A15 V<sub>3</sub>Sb | DFT-PBEsol | volume per atom: 14.5 Å³ per atom [measured: volume 14.71 Å³/atom (diffraction)]
WMoB (tungsten molybdenum boride) (#156) | DFT-r2SCAN | formation energy from the elements: -0.17 eV per atom